Computed values

orthorhombic NbHf₂SiO₈ [Cmm2]
functional: MACE-MPA-0 (machine-learned potential)
ΔE_f: -3.1 eV atom⁻¹

rammelsbergite (NiAs₂), (001) biaxial strain, ε = +1.6%
functional: r2SCAN
longest center-to-vertex distance in the As coordination polyhedron: 2.470 Å
out-of-plane strain ε_⊥ for the (001) orientation: -1.520 %

Ta2Fe3Ga [P63/mmc]
functional: PBE
density ρ: 12.18 g/cm3
nearest-neighbor distance averaged over all atoms: 2.528 Å
a-axis lattice constant: 4.863 Å
cell parameter along the c axis: 7.979 Å
average distance from the Ta site to its 16 nearest neighbors: 2.883 Å

MnFePtNi [Pmmm]
functional: PBE
N(E) within ~0.2 eV of E_F: 1.078 states/eV per atom
⟨v_F⟩: 2.930 10⁵ m/s
spin polarization P close to the Fermi level: -42.05 %
maximum local spin moment: 3.235 μ_B

orthorhombic TiHfSrBaO₆ [Pmmm]
functional: r2SCAN
computed band gap: 2.8 eV

CaCd2ZnO4 [Pm], +1.2% shear strain between [010] and [001]
functional: LDA
computed minimum vertical band gap: 0.726 eV

L21 AlFe₂Cr
functional: PBEsol
a-axis lattice constant: 5.597 Å
density ρ: 7.225 g/cm3
nearest-neighbor distance averaged over all atoms: 2.423 Å
experimental value: a = 5.805 Å (L2_1)

hcp Fe [P6₃/mmc]
functional: PBEsol
N(E) within ~0.2 eV of E_F: 1.175 states/eV per atom
⟨v_F⟩: 3.710 10⁵ m/s

trigonal SnMnN₂ [P3m1]
functional: r²SCAN+rVV10
magnetic moment per atom: 0.7 μB per atom

monoclinic Pd₂TeSe₃ [P2₁], (010) biaxial strain, ε = -0.75%
functional: MACE-MPA-0 (machine-learned potential)
mean atomic volume: 21 Å³/atom

orthorhombic Fe₃C [Pnma], (100) biaxial strain, ε = +1.5%
functional: MACE-MPA-0 (machine-learned potential)
energy relative to the unstrained structure: 4.912 meV per atom
average in-plane stress (σ_xx + σ_yy)/2 (tensile > 0): 5.564 GPa

trigonal Ti₂Hf₄CN₅ [P3̄m1]
functional: PBEsol
mean atomic volume: 11 Å³/atom

beta-Si₃N₄ [P6₃/m]
functional: SCAN
directionally averaged hole effective mass (harmonic mean): 1.017 mₑ

wurtzite InP [P6₃mc]
functional: HSE06
computed band gap: 1.3 eV
experimental value: InP (P63mc): band gap 1.42 eV (nanostructure, 300 K, photoluminescence)

GeSi4C5 [P3m1], on the lattice of SnSi4C5
functional: PBEsol
computed band gap: 1.3 eV

W [Im-3m]
functional: PBEsol
remark: doubtful
N(E) within ~0.2 eV of E_F: 0.468 states/eV per atom

hexagonal Y₅Si₃C [P6₃/mcm], +1.2% strain applied along the [11̄00] axis
functional: PBE
mean strain normal to the load axis: -0.326 %

monoclinic CrLiO₂ [C2/m]
functional: HSEsol
computed band gap: 4.4 eV

MgCd4Te5 [Imm2], +3.6% biaxial strain in the (010) plane
functional: HSE06@PBE
computed minimum vertical band gap: 1.180 eV

LaIn3 [Pm-3m]
functional: PW91
mean atomic volume: 28 Å³/atom

orthorhombic YRbOS [Pmm2]
functional: MACE-MPA-0 (machine-learned potential)
lowest q = 0 optical phonon frequency ν_opt (minus sign if imaginary): 48.36 cm^-1

cubic TaBiBa₂Se₆ [Fm3̄m]
functional: PBE
ΔE_f: -1.0 eV atom⁻¹

orthorhombic GeSc₂Se₂Te₂ [Pmm2], (010) biaxial strain, ε = +0.75%
functional: PBE
a-axis lattice constant: 5.706 Å
b: 5.726 Å
cell parameter along the c axis: 11.62 Å
density ρ: 5.038 g/cm3
nearest-neighbor distance averaged over all atoms: 2.763 Å
d_min(Te–first shell): 2.817 Å

hexagonal VW₃S₈ [P6̄m2], (0001) biaxial strain, ε = -2.25%
functional: PBE+D3(BJ)
a-axis lattice constant: 3.080 Å
cell parameter along the c axis: 24.15 Å
density ρ: 7.191 g/cm3
nearest-neighbor distance averaged over all atoms: 2.376 Å
d_min(V–first shell): 2.325 Å
longest center-to-vertex distance in the V coordination polyhedron: 2.325 Å

δ-HfN
functional: PBE
mean atomic volume: 12 Å³/atom
experimental value: volume 11.53 Å³/atom (diffraction)

tetragonal Cu₃Se₂ [P4̄2₁m], (001) biaxial strain, ε = +1.5%
functional: PBEsol
a-axis lattice constant: 6.329 Å
cell parameter along the c axis: 4.256 Å
density ρ: 6.792 g/cm3
nearest-neighbor distance averaged over all atoms: 2.420 Å
d_min(Se–first shell): 2.395 Å
longest center-to-vertex distance in the Se coordination polyhedron: 2.519 Å
experimental value: unstrained Cu3Se2 (umangite, tetragonal, P-421m): a = 6.402, c = 4.276 Å, density 6.604 g/cm³ (298 K, natural mineral)

tetragonal Ta₂B [I4/mcm]
functional: PBEsol
a-axis lattice constant: 5.755 Å
cell parameter along the c axis: 4.850 Å
density ρ: 15.41 g/cm3
nearest-neighbor distance averaged over all atoms: 2.450 Å
experimental value: a = 5.79, c = 4.87 Å (C16), density 15.2 g/cm³ (tetragonal)

ilmenite-type LiAsO₃
functional: PBEsol
lowest q = 0 optical phonon frequency ν_opt (minus sign if imaginary): 197.1 cm^-1
mean electronic dielectric constant ε_∞: 3.605
long-wavelength refractive index n_∞ averaged over polarisation directions: 1.899
birefringence n_∥ − n_⊥ relative to the optic axis: -0.228

trigonal Mo₂NiCsO₈ [P3̄]
functional: PBE+U
mean atomic volume: 19 Å³/atom

orthorhombic In₂BSb₃ [Imm2], +2.4% strain applied along the [001] axis
functional: r2SCAN
longest center-to-vertex distance in the B coordination polyhedron: 2.461 Å
mean strain normal to the load axis: -0.741 %

rhombohedral CoFeO₃ [R3̄]
functional: PBE+rVV10L
magnetic moment per atom: 0.7 μB per atom

ZrPtGeSi [Pm]
functional: r2SCAN
N(E) within ~0.2 eV of E_F: 0.469 states/eV per atom